First-principles data

Task: estimate the r²SCAN+rVV10 result for monoclinic SnAgCaKO4 (#14).
Answer: formation energy -2.0 eV per atom

Task: estimate the DFT-HSE06 result for monoclinic iron antimonate (#13).
Answer: formation energy -1.5 eV per atom

Task: estimate the r²SCAN+rVV10 result for CuCo4Pd2Te12 (C2).
Answer: formation energy -0.2 eV per atom

Q: What does r²SCANh give for LiAcMg7Zn15N16 (P3m1)?
A: The formation energy is -0.3 eV per atom.

Task: estimate the r²SCAN+rVV10 result for orthorhombic Ga2InSb2As (#36).
Answer: formation energy -0.3 eV per atom

Task: estimate the r²SCAN+U+rVV10 result for monoclinic V4Li2O11 (#12).
Answer: formation energy -2.3 eV per atom

Q: What does r²SCAN+U give for Ba2CaCrO6 (Ima2)?
A: The formation energy is -2.7 eV per atom.

Task: estimate the DFT-PBEsol result for monoclinic Pt7IrRu8Sc15Si (#8).
Answer: formation energy -0.9 eV per atom

Task: estimate the DFT-r2SCAN result for Ni3Nb7O20 (Amm2).
Answer: formation energy -2.6 eV per atom

Q: What does DFT-r2SCAN give for tetragonal Co2FeTiSb2 (#115)?
A: The formation energy is -0.3 eV per atom.

Task: estimate the r²SCANh result for monoclinic In12BeHg5Cu12S30 (#8).
Answer: formation energy -0.6 eV per atom

Q: What does r²SCAN+rVV10 give for orthorhombic Zn8MgCuS9I (#26)?
A: The formation energy is -0.9 eV per atom.

Q: What does DFT-r2SCAN give for rhombohedral Zn2Be3Ni (#166)?
A: The formation energy is -0.2 eV per atom.

Task: estimate the DFT-r2SCAN result for Zr3GaC2Bi (P3m1).
Answer: formation energy -0.7 eV per atom

Q: What does DFT-r2SCAN give for orthorhombic NiHf (#51)?
A: The formation energy is -0.4 eV per atom.
Measurements on NiHf (Cmcm) find a formation enthalpy of -96.6 kJ/mol (298 K, direct synthesis calorimetry).

Q: What does DFT-r2SCAN give for cubic Ti6Mg26O31 (#221) (spin-unpolarized)?
A: The formation energy is -2.9 eV per atom.

Q: What does DFT-r2SCAN give for Rh2Hf3O9 (C2/c)?
A: The formation energy is -2.6 eV per atom.

Q: What does DFT-r2SCAN give for cubic HfCa6O8 (#225)?
A: The formation energy is -3.4 eV per atom.

Q: What does DFT-r2SCAN give for orthorhombic PtTi2B2 (#65)?
A: The formation energy is -1.0 eV per atom.

Q: What does DFT-r2SCAN give for tetragonal Zr4YN4 (#87)?
A: The formation energy is -1.7 eV per atom.

Task: estimate the DFT-r2SCAN result for CsTaSe3 (Cmc21).
Answer: formation energy -1.2 eV per atom

Task: estimate the r²SCAN+U result for cubic ScCu3Ba4O9 (#223).
Answer: formation energy -2.3 eV per atom

Task: estimate the r²SCAN+rVV10 result for hexagonal Sn3Ba (#194).
Answer: formation energy -0.5 eV per atom
Experiment gives it a formation enthalpy of -189 kJ/mol (relative to gray tin).

Task: estimate the DFT-r2SCAN result for tetragonal Au2Ir4Sc3Lu2K (#123).
Answer: formation energy -0.9 eV per atom

Q: What does DFT-HSE06 give for orthorhombic AlScCa2O5 (#62)?
A: The formation energy is -3.3 eV per atom.

Q: What does r²SCAN+rVV10 give for tetragonal Ni2Bi4LaO4 (#139)?
A: The formation energy is -1.3 eV per atom.

Q: What does DFT-r2SCAN give for KY2Th6Al14Te2 (R-3m)?
A: The formation energy is -0.7 eV per atom.

Task: estimate the r²SCAN+rVV10 result for tetragonal ordered PbCd0.5Zn0.5Br4 (#82).
Answer: formation energy -1.0 eV per atom

Q: What does DFT-r2SCAN give for cubic GaIr3 (#221)?
A: The formation energy is -0.1 eV per atom.

Q: What does DFT-r2SCAN give for cubic InAuPa (#216)?
A: The formation energy is -0.4 eV per atom.

Task: estimate the r²SCANh result for monoclinic Sn5PdGe12O36 (#5).
Answer: formation energy -1.7 eV per atom

Q: What does DFT-r2SCAN give for orthorhombic YCsSiS4 (#19)?
A: The formation energy is -1.7 eV per atom.